First-principles data

Crystal	Space group	measured	Functional	Volume [A^3/atom]
orthorhombic Sn2Pb8Se3S3Te4	Amm2, no. 38	-	r²SCAN	31
tetragonal SnBa4F10	I4/m, no. 87	-	SevenNet-l3i5 (machine-learned potential)	20
Mg2La4HgSn	Pmmm	-	PBEsol	29
tetragonal GaCdZn	P4/nmm, no. 129	-	PET-MAD-S 1.6 (machine-learned potential)	18
rhombohedral Pt2Ni4Al9	R3, no. 146	-	HSE12	14
monoclinic Pb2UTeO8	P2_1/c, no. 14	volume = 14.77 Å³/atom (296 K, diffraction)	r2SCAN+rVV10	15
monoclinic TiTl2Cl2Br4	C2/m, no. 12	-	r²SCAN	30
orthorhombic NiV2Ta	Ama2, no. 40	-	PET-OMat-S (machine-learned potential)	14
Sc4Rh2NiGa	R-3m	-	PET-OMat-S (machine-learned potential)	17
monoclinic Al4Cu2Ti3	C2/m, no. 12	-	PET-MAD-S 1.6 (machine-learned potential)	15
Heusler HfPd2Sn	Fm-3m	-	HSE06	18
monoclinic Ni3PdMn2	P2/m, no. 10	-	MACE-MPA-0 (machine-learned potential)	13